{"formula": "orthorhombic molybdenum sulfide selenide", "sg": "Pnma, orthorhombic", "xc": "HSE06+D3", "remark": "relaxed again to a volume 9% smaller than its try's", "wavenumber of the strongest Raman band above 50 cm⁻¹ at the HSE06 level [cm^-1]": 252, "Raman scattering efficiency of the strongest peak above 50 cm⁻¹ (HSE06) [10⁻⁹ per cm and steradian]": 3200.0, "HSE06 Raman efficiency summed over all non-longitudinal modes above 50 cm⁻¹ [10⁻⁹ per cm and steradian]": 7964.8, "area of the most intense Raman band as a percentage of the total spectral area (HSE06) [%]": 40, "highest Γ-point phonon frequency without LO–TO splitting (HSE06) [cm^-1]": 467, "measured": "MoSeS (P3m1): highest zone-centre phonon 442 cm⁻¹ (film, 1 layer, 10 K, Raman)"}
{"formula": "orthorhombic SrCa(CO3)2", "sg": "Pmc21, orthorhombic", "xc": "HSE06 hybrid DFT", "remark": "with a line 91% as strong at 1125 cm⁻¹", "wavenumber of the strongest Raman band above 50 cm⁻¹ at the HSE06 level [cm^-1]": 258}
{"formula": "orthorhombic zinc indium aluminum oxide (ZnInAlO4)", "sg": "Cmcm, orthorhombic", "xc": "HSE06 hybrid DFT", "remark": "with a line 84% as strong at 316 cm⁻¹", "wavenumber of the strongest Raman band above 50 cm⁻¹ at the HSE06 level [cm^-1]": 553}